DFT results

PBE0 gives GeSc2Se2Te2 (Imm2) (+1% uniaxial strain along [010]) a calculated band gap E$_g$ of 1.64 eV.
DFT (PBE) gives MgLaScO$_4$ (I4mm) (using the MgLaLuO$_4$ cell parameters) a calculated band gap E$_g$ of 2.72 eV.
DFT (PBEsol) gives BeZnS$_2$ (R3m) (+3% biaxial strain in (0001), no Poisson relaxation) a calculated band gap E$_g$ of 2.94 eV.
DFT (PBE) gives a two-dimensional structure of FeVSe$_2$Te$_2$ a calculated band gap E$_g$ of 0.00 eV.
HSE06@PBE gives HfSnS$_4$ (P$\bar{3}$m1) (under uniaxial strain of -0.8% in the [11$\bar{2}$0] direction) a calculated band gap E$_g$ of 1.91 eV.
GW (G0W0@PBEsol) gives BaSrZr$_2$O$_6$ (R3m) a calculated band gap E$_g$ of 4.90 eV.
HSE06@PBE gives InAlPSb (Pmm2) a calculated band gap E$_g$ of 0.86 eV.
DFT (PBEsol) gives LiGaSiO$_4$ (C2/m) a calculated band gap E$_g$ of 3.54 eV.
DFT (PBE) predicts that La$_5$YO$_9$ (P3m1) (biaxially strained by +0.75% in the (11$\bar{2}$0) plane) has a calculated band gap E$_g$ of 3.80 eV.
PW91 gives cubic perovskite lead hafnate (at a pressure of 4 GPa) a calculated band gap E$_g$ of 2.50 eV. Experiment gives PbHfO3 (perovskite, Pbam) at ambient pressure a band gap of 3.4 eV (optical measurement).
r2SCAN meta-GGA predicts that HZO (P$\bar{4}$m2) (uniaxial [001] strain of -3%, laterally clamped) has a calculated band gap E$_g$ of 4.47 eV.
DFT (PBEsol) gives filled skutterudite LaRu$_4$P$_{12}$ (biaxially strained by -1.5% in the (001) plane) a calculated band gap E$_g$ of 0.00 eV. Experimentally, unstrained LaRu4P12 (filled skutterudite, Im-3) has a band gap of 0 eV (a metal, no gap).
B3LYP gives cubic perovskite lead metastannate (Pm$\bar{3}$m) a calculated band gap E$_g$ of 3.32 eV. Experimentally, PbSnO3 (Fd-3m) has a band gap of 2.8 eV (powder, UV-vis diffuse reflectance).
GW (G0W0@PBE) gives marcasite iron disulfide (Pnnm) a calculated band gap E$_g$ of 0.74 eV.
DFT (PBEsol) predicts that Nb$_3$As (Pm$\bar{3}$n) (applied [001]–[110] shear of +2.25%) has a calculated band gap E$_g$ of 0.00 eV. Measurements on unstrained Nb3As (Ti3P type, P42/n) find a band gap of 0 eV (a metal, no gap).
RPBE predicts that stannite Cu$_2$CdSiTe$_4$ has a calculated band gap E$_g$ of 0.55 eV.